DFT results

Cu3ZnN (space group Pm-3m) | SevenNet-0 (machine-learned potential) | lowest zone-center optical phonon frequency (negative if imaginary): 63.65 cm⁻¹
Zr2InAl (space group P4/mmm), (100) biaxial strain, ε = -1% | TASK | density of states within about 0.2 eV of the Fermi energy: 0.576 states/eV per atom | mean Fermi velocity ⟨v_F⟩: 4.593 10⁵ m/s
MgCuAgSiSe4 (space group I-4) | HISS | atomic volume: 23.5 Å3/atom
ZnGeP2 (space group P-4m2), (001) biaxial strain, ε = +1% | LDA | atomic volume: 19.6 Å3/atom; vs experiment: unstrained ZnGeP2 (I-42d): volume = 20.05 Å³/atom (diffraction)
Ca2CdI6 (space group P-31m) | mBEEF (remark: doubtful: it includes the strain energy of another functional's geometry) | formation energy: -1.53 eV per atom
GeBiTe2Se (space group C2), (001) biaxial strain, ε = -0.5% | rVV10 | calculated band gap: 0.00 eV
Y3CuAl3Sn2 (space group P-62m) | HSE12s (remark: without LO-TO splitting) | highest Γ-point phonon frequency: 290 cm⁻¹
Pt2RhAl (space group P4/mmm) | optB86b-vdW | density of states within about 0.2 eV of the Fermi energy: 0.687 states/eV per atom | mean Fermi velocity ⟨v_F⟩: 4.848 10⁵ m/s
ε-Fe, strained +2.25% in shear between [0001] and [1-100] | vdW-DF-cx | density of states within about 0.2 eV of the Fermi energy: 1.224 states/eV per atom | mean Fermi velocity ⟨v_F⟩: 3.686 10⁵ m/s | strain energy per atom: 2.812 meV/atom | shear component of the stress tensor: 4.036 GPa
Cd2HgZn3Te6 (space group P3m1) | r2SCAN | harmonic mean of the directional hole effective masses: 0.223 m_e
Zn5S4Te (space group P3m1), -2% [1-100] uniaxial strain | PET-OMAD-S (machine-learned potential) | atomic volume: 20.7 Å3/atom
YRuAl (space group P-6m2) | r2SCAN | ρ: 6.089 g/cm^3 | mean NN distance: 2.701 Å | lattice parameter along the a axis: 4.338 Å | cell parameter along the c axis: 3.630 Å | average nearest-neighbor distance at the 3-coordinate Al site: 2.505 Å
SrZnOTe (space group P63mc) | PBEsol | static dielectric constant: 11.8
thorianite (ThO2), ε = -2.25% along [111], all other strain components zero | PBEsol | calculated band gap: 4.43 eV; vs experiment: unstrained ThO2 (Fm-3m): band gap = 5.5 eV (approximate)
ScNbO4 (space group P21/c) | HSE06 | largest normal-mode wavenumber at the simulation cell's Brillouin-zone center: 852.5 cm⁻¹
VRh (space group Cmmm) | r2SCAN | density of states within about 0.2 eV of the Fermi energy: 0.614 states/eV per atom | mean Fermi velocity ⟨v_F⟩: 3.041 10⁵ m/s | Hill shear modulus: 96.86 GPa | Young's modulus E in the Hill approximation: 257.4 GPa | Voigt-Reuss-Hill Poisson ratio ν_VRH: 0.329 | polycrystalline P-wave velocity: 6.316 km/s
Ca4BiTe2Br (space group I4/mmm) | HSEsol | electron effective mass m*: 0.34 m_e
Te4As3PI4 (space group P3m1) | LDA+SOC (remark: doubtful: it includes the strain energy of another functional's geometry) | formation energy: -0.25 eV per atom
NiB (space group Cmcm) | PBEsol (remark: without LO-TO splitting) | highest Γ-point phonon frequency: 789 cm⁻¹
TiCoIrSn (space group I-4m2) | HISS | atomic volume: 14.5 Å3/atom
Ga3AlNAs3 (space group Amm2) | r2SCAN+SOC | density of states within about 0.2 eV of the Fermi energy: 0.080 states/eV per atom
BSi2P (space group I-42d) | v2-sregTM | harmonic mean of the directional hole effective masses: 0.298 m_e
Ti2IrPtGe2 (space group P-4m2) | LDA | atomic volume: 16.8 Å3/atom
SrMgPd2Ga (space group I-4m2) | HSE06 | atomic volume: 21.2 Å3/atom
PtGeSi (space group Imm2) | optB88-vdW (remark: without LO-TO splitting) | highest Γ-point phonon frequency: 246 cm⁻¹
MoCoP (space group P-62m) | PBEsol | density of states within about 0.2 eV of the Fermi energy: 0.708 states/eV per atom | Hill shear modulus: 142.3 GPa | Young's modulus E in the Hill approximation: 365.0 GPa | elastic constant C11: 476.0 GPa | elastic constant C12: 197.9 GPa | elastic constant C13: 186.4 GPa
MnHfBr6 (space group R-3) | HSE06 (remark: doubtful) | harmonic mean of the directional hole effective masses: 1.002 m_e
Pb4CdSnSe6 (space group P-3m1) | B1WC | calculated band gap: 0.79 eV
SrMo2O4 (space group I41/amd) | PBEsol+DMFT (remark: doubtful: the run may have ended in a false, metastable or unconverged electronic or spin state) | largest persistent d-electron local moment in the paramagnet: 2.326 μ_B | largest equal-time local magnetic moment of any d shell: 2.619 μ_B
CaSc2AlO (space group P4/mmm) | PBEsol | atomic volume: 17.9 Å3/atom
SnSi3GeO9 (space group C2) | PBEsol | average electronic part of the relative permittivity: 3.647 | zero-frequency electronic refractive index (directional average): 1.910
AgVO3 (space group R-3) | PBEsol+DMFT | largest persistent d-electron local moment in the paramagnet: 0.018 μ_B | largest equal-time local magnetic moment of any d shell: 1.480 μ_B